Computed values

formula; space group; method; optical refractive index; refractive index anisotropy (Δn); measured
Ho1 O6 Ta1 Ti1; Pna21; r2SCAN, of the electrons alone, at long wavelengths; 2.270; 0.131; -
TbScO3; Pnma; r2SCAN, of the electrons alone, at long wavelengths; 2.096; 0.058; TbScO3 (Pnma): refractive index = 2.11 (film, ellipsometry at 400 nm)
Ac2TiO5; Pnma; r2SCAN, of the electrons alone, at long wavelengths; 2.015; 0.066; -
Na2 Nb1 O6 Sb1; P21/c; r2SCAN, of the electrons alone, at long wavelengths; 2.085; 0.010; -